crystal, space group, system, theory, theoretical energy gap [eV], measured
PbCdSnTe3, Cm, -, DFT (PBEsol), 0.0, -
Al4GeO8(001) slab, C2/m, 15.2 Å slab, DFT (PBE), 1.9, -
MgTa2O6, P42/mnm, -, DFT (PBEsol), 2.9, "optical gap = 4.28 eV (at an unstated temperature, from the absorption edge in transmission, on a single crystal)"
tetragonal stannous fluoride(001) slab, -, 12.4 Å slab, HSE06 hybrid DFT, 4.4, -
BC8 carbon, -, -, DFT-LDA, 2.5, "C (diamond, Fd-3m): band gap = 5.48 eV (CVD)"
HgZnSSe(11-20) slab, P3m1, 10.1 Å slab, rSCAN, 1.4, -
TiNiGe(001) slab, Pnma, 10.6 Å slab, DFT (PBE), 0.0, -
ZnCdTe2, P-4m2, -, DFT (PBE), 0.7, -
YLuO3, R32, -, r2SCAN meta-GGA, 4.8, -
Sn3Se5S, R3, "2D form, 1 monolayer", HSE06@PBE, 1.5, "bulk Sn3Se5S (alloy, P-3m1): optical gap = 1.41 eV (300 K, piezoreflectance)"
beta-cristobalite SiO2, I-42d, "(110) surface, 12.5 Å film", PBE0@PBE, 6.3, bulk SiO2 (phase not stated): band gap = 9.0 eV (300 K)
α-GeTe, R3m, "(11-20) surface, 16.9 Å film", HSE06@PBE, 1.0, "bulk GeTe (distorted rock salt, R3m): band gap = 0.6 eV"
gallium phosphide, -, -, GW (G0W0 from PBE), 2.1, "band gap = 2.25 eV (zincblende, indirect)"
GaAl2P3, I-4m2, -, r2SCAN meta-GGA, 1.9, -
Al5InP6(010) slab, Cm, 17.6 Å slab, HSE06 hybrid DFT, 1.8, -
HfTi2SnO8, Imm2, -, rSCAN, 2.3, -
CsGaSe3(010) slab, P21/c, 19.2 Å slab, PBE0@PBE, 3.5, "CsGaSe3 (P21/c): optical gap = 2.17 eV (at an unstated temperature, by diffuse reflectance, on a powder)"
In4Ga4S3Se5, Pm, -, r²SCAN+rVV10, 1.1, -
HfSnO4, Cmmm, -, MS2, 2.7, -
SnTiO4, Cmmm, -, HSE06 hybrid DFT, 3.2, -
K2HgAs, P63/mmc, -, DFT (PBEsol), 0.0, -
tungsten disulfide, P63/mmc, "2D form, N = 2 layers", optB88-vdW, 1.4, "WS2 (monolayer, P63/mmc): band gap = 2.41 eV (monolayer, 20 K, reflectance contrast spectroscopy)"
Cu3Au-type AuAg3, -, -, LDA (VWN), 0.0, -
Pt2TeS3, -, 2D form, HSE06@PBE, 1.8, -